Computed values

When rhombohedral Al3VO7 (R3m, rhombohedral) is calculated with DD-r2SCANH, the calculated band gap is 6.36 eV. We ran r2SCAN on orthorhombic Sc2GaB2 (Cmmm, orthorhombic) and found that its calculated band gap is 0.00 eV. We ran r2SCAN on triclinic Sr3O2(SO4) (P-1, triclinic) and found that its calculated band gap is 3.68 eV. When cubic Ba2ZnTeO6 (Fm-3m, cubic) is calculated with r2SCAN+rVV10, the calculated band gap is 1.63 eV. In the lab, Ba2ZnTeO6 (12-layer polytype, R-3m) shows a band gap of 3.52 eV (powder, UV-visible absorption).